Calculated properties

According to PBEsol, N8 Ti7 (P4̄3m, No. 215) has a calculated density of 5.05 g/cc, an energy above the lowest-energy combination of other phases of 55 meV per atom and a total DOS at the Fermi energy of 0.26 per eV per atom. According to HSE06, Bi1 Li1 Ra2 Se1 (P6₃/mmc, No. 194) has a theoretical minimum direct band gap of 1.33 eV and a theoretical band gap in the presence of spin-orbit coupling of 0.80 eV. According to r2SCAN, a Ni1 Sn1 Yb1(2 0 1) slab (Pnma, No. 62) (spin polarization neglected) has a specific surface energy of 1.18 J/m². At the r2SCAN level, LiTi16Ta5C14O9 (P1) shows a magnetic moment of 0.00 μB per atom. According to r2SCAN, a Ca1 Ga6 Ni4(112̄0) slab (P6̄m2, No. 187) (spin polarization neglected) has a vacuum work function of 4.20 eV. At the r2SCAN level, Fe1 Ge1 Ti1 (Pnma, No. 62) shows a volume of 14.3 Å³ per atom. At the r2SCAN level, the (010) surface of BaSn2O5 (Cmcm) shows a depth of the valence band maximum below the vacuum level in semilocal DFT of 3.71 eV and a semi-local DFT electron affinity (EA) of 1.59 eV. According to r2SCAN, As1 Gd1 Ge39 S7 Se32 (P1, No. 1) has a calculated density of 4.86 g/cc, an energy above the lowest-energy combination of other phases of 94 meV per atom and an atomization energy per atom of 3.46 eV per atom. At the r2SCAN+U level, Mo3(P2O7)2 (P-1) shows a calculated density of 3.99 g/cc and an energy above the lowest-energy combination of other phases of 58 meV per atom. Experiment gives Bi2 O3 (P-421c) a volume of 16.91 Å³/atom (diffraction). According to r2SCAN, Bi2 O3 (I2₁3, No. 199) (spin polarization neglected) has a volume of 18.1 Å³ per atom. According to band alignment in G0W0 (on r2SCAN's bands), a Ca1 O5 Si2(1 0 0) slab (P2₁/c, No. 14) (remark: about 3.3 eV more on a face of like energy) has an ionisation energy of the most stable surface (G₀W₀) of 6.57 eV and a G0W0 electron affinity of the most stable surface of -1.77 eV. According to r2SCAN+rVV10, RbBa2PCl2 (P63/mmc) has a rigidity modulus of 14 GPa and a tensile modulus of 37 GPa.